{"compound": "MgCaSi", "space_group": "Pnma, orthorhombic", "method": "DFT-r2SCAN", "volume [Å³ per atom]": 22.8, "observed": "volume = 22.93 Å³/atom (296 K, diffraction)"}
{"compound": "SrIBrF", "space_group": "C2/m, monoclinic", "method": "DFT-r2SCAN", "volume [Å³ per atom]": 28.9}